{"formula": "boron subphosphide", "sg": "R-3m, no. 166", "experimental value": "Debye temperature = 1160 K (boron carbide type, from elastic constants, sound velocities)", "xc": "LDA", "longitudinal sound speed [km s⁻¹]": 13.3, "S-wave velocity VS [km s⁻¹]": 8.55, "T_Debye [K]": 1370}
{"formula": "CuDyGe", "sg": "P63mc, no. 186", "xc": "SCAN", "longitudinal sound speed [km s⁻¹]": 4.50, "S-wave velocity VS [km s⁻¹]": 2.62, "T_Debye [K]": 325}
{"formula": "palladium", "experimental value": "longitudinal speed of sound = 4540 m/s (fcc, 293 K), transverse speed of sound = 1900 m/s (fcc), Debye temperature = 278.3 K (polycrystal, calorimetric, Heat capacity at 1.4-4.2 K)", "xc": "optB86b-vdW", "longitudinal sound speed [km s⁻¹]": 4.58, "S-wave velocity VS [km s⁻¹]": 2.02, "T_Debye [K]": 273}
{"formula": "rhombohedral trinickel disulphide", "xc": "PBEsol", "longitudinal sound speed [km s⁻¹]": 6.13, "S-wave velocity VS [km s⁻¹]": 3.18, "T_Debye [K]": 452}